We ran r²SCAN on C1 Ge4 Sn1 (I-4m2, tetragonal) ((001) in-plane biaxial strain of +1.5%) and found that its lattice parameter a is 3.904 Å, its cell length c is 16.54 Å, its calculated density is 5.551 g cm⁻³, its mean distance to the closest neighbouring atom is 2.339 Å, its min. C–1NN distance is 2.208 Å and its longest C bond length in the first coordination shell is 2.208 Å.
When Cr1 Nb1 O6 Sr2 (C2/m, monoclinic) (+2% uniaxial strain parallel to [010]) is calculated with HSE06 (remark: not the ground state), the lattice parameter a is 9.587 Å, the lattice constant b is 5.669 Å, the cell length c is 5.542 Å, the calculated density is 5.622 g cm⁻³, the mean distance to the closest neighbouring atom is 2.096 Å and the min. Sr–1NN distance is 2.597 Å.
When Ba1 Ge2 Pt1 Sb1 (Fmm2, orthorhombic) is calculated with r²SCAN, the lattice parameter a is 6.725 Å, the lattice constant b is 6.734 Å, the cell length c is 10.46 Å, the calculated density is 8.403 g cm⁻³, the mean distance to the closest neighbouring atom is 2.774 Å and the average distance from Sb to its 5 nearest neighbors is 2.842 Å.
We ran r²SCAN on MgAuZn2Se4 (I-42m) (-1.2% biaxial strain in the (001) plane) and found that its lattice parameter a is 5.563 Å, its cell length c is 12.41 Å, its calculated density is 5.774 g cm⁻³, its mean distance to the closest neighbouring atom is 2.473 Å, its min. Zn–1NN distance is 2.440 Å and its longest Zn bond length in the first coordination shell is 2.440 Å.
We ran PBEsol on ordered Ga<sub>0.4</sub>Al<sub>0.6</sub>P (I-4m2, tetragonal) (3 GPa) and found that its lattice parameter a is 3.819 Å, its cell length c is 26.98 Å, its calculated density is 3.167 g cm⁻³, its mean distance to the closest neighbouring atom is 2.337 Å and its avg. NN distance at the Ga site (4 neighbors) is 2.334 Å.
When TlPS3 (Immm) is calculated with r²SCAN, the lattice parameter a is 6.981 Å, the lattice constant b is 8.075 Å, the cell length c is 9.080 Å, the calculated density is 4.302 g cm⁻³ and the mean distance to the closest neighbouring atom is 2.287 Å. In experiments on it, a = 6.892, b = 7.932, c = 9.019 Å (diffraction, on the paper's own axes).
When C1 Si5 (P3m1, trigonal) ((0001) in-plane biaxial strain of +0.8%) is calculated with r²SCAN, the lattice parameter a is 3.626 Å, the cell length c is 8.948 Å, the calculated density is 2.484 g cm⁻³, the mean distance to the closest neighbouring atom is 2.137 Å, the min. Si–1NN distance is 1.914 Å and the longest Si bond length in the first coordination shell is 2.341 Å.
When Mo1 Pd1 Ti2 (Fm-3m, cubic) is calculated with r²SCAN, the lattice parameter a is 6.271 Å, the calculated density is 8.027 g cm⁻³ and the mean distance to the closest neighbouring atom is 2.716 Å.